A15 Nb<sub>3</sub>Ge, +1.5% uniaxial strain along [110]
functional: HSE06
theoretical band-gap energy: 0.00 eV
experimental value: unstrained Nb3Ge (Pm-3n): band gap 0 eV (a metal, no gap)

MgAgSe<sub>2</sub>O<sub>6</sub> (No. 12), -1.2% uniaxial strain along [100]
functional: HSE06
near-Fermi-level density of states (DOS, window half-width ≈ 0.2 eV): 0.168 states/eV per atom
ΔE vs. the undeformed cell: 0.202 meV/atom
uniaxial stress σ (positive in tension): -0.349 GPa

Ge<sub>3</sub>Sn<sub>11</sub> (No. 160)
functional: PBEsol
volume per atom: 32.2 Å3/atom

In<sub>2</sub>Se<sub>2</sub>S (No. 8)
functional: r²SCAN+D3(BJ)
volume per atom: 26.1 Å3/atom

Zr2Cd (I4/mmm)
functional: r2SCAN
lowest optical-branch frequency at the BZ center (negative for an imaginary mode): 99.88 cm⁻¹
ab-plane electron-phonon resistivity at 300 K: 39.45 uOhm cm
phonon-limited resistivity along the c axis at 300 K: 46.00 uOhm cm
λ<sub>e</sub>-ph: 0.714
mean free path l<sub>e</sub> of conduction electrons at 300 K: 4.381 nm

RbCdYBr<sub>5</sub>Cl (No. 1), +2% uniaxial strain along [001]
functional: PBEsol
remark: without LO-TO splitting
highest optical phonon frequency at Γ: 248 cm⁻¹

TiFeCoGa (F-43m), on the lattice of TiFeCoAl
functional: vdW-DF2
near-Fermi-level density of states (DOS, window half-width ≈ 0.2 eV): 0.229 states/eV per atom
mean Fermi speed: 2.035 10⁵ m/s
largest single-site spin moment (m<sub>max</sub>): 0.000 μ_B

Cu<sub>2</sub>CaCl<sub>4</sub> (No. 111)
functional: PET-OMAD-S (machine-learned potential)
lowest optical-branch frequency at the BZ center (negative for an imaginary mode): 38.07 cm⁻¹

orthorhombic CsPbBr3 (Pnma), -1.6% uniaxial strain along [010]
functional: PBEsol
ΔE vs. the undeformed cell: 0.557 meV/atom
uniaxial stress σ (positive in tension): -0.301 GPa

NaCd<sub>2</sub>InSe<sub>4</sub> (No. 121)
functional: LDA
m<sub>e</sub>*: 0.11 m0

BeZnSe<sub>2</sub> (No. 33), at 6 GPa
functional: optB86b-vdW+U
volume per atom: 18.3 Å3/atom

TaCuAl2 (P4/mmm)
functional: LDA
E<sub>form</sub>: -0.27 eV per atom

Zr<sub>2</sub>Pt<sub>2</sub>GaSb (No. 122), +2.4% uniaxial strain along [110], other dimensions held
functional: r2SCAN
remark: doubtful
mean clamped-ion dielectric constant: 16.48
zero-frequency electronic refractive index (directional average): 4.059

ZnSnAsSb (No. 160)
functional: HSE06
theoretical smallest direct gap: 0.605 eV

LiSeSbS (No. 6), on the lattice of LiSeAsS
functional: PET-OMAD-S (machine-learned potential)
remark: without LO-TO splitting
highest optical phonon frequency at Γ: 341 cm⁻¹

CaPtAl<sub>3</sub> (No. 107)
functional: PBEsol
basal-plane resistivity scaling figure of merit (ρ<sub>0λ</sub>): 11.16 10⁻¹⁶ Ω m²
c-axis resistivity scaling figure of merit (ρ<sub>0λ</sub>): 13.11 10⁻¹⁶ Ω m²
ν<sub>VRH</sub>: 0.326
v<sub>L</sub> (polycrystal): 4.873 km/s
polycrystalline transverse sound velocity: 2.477 km/s
Debye temperature from elastic constants: 307.8 K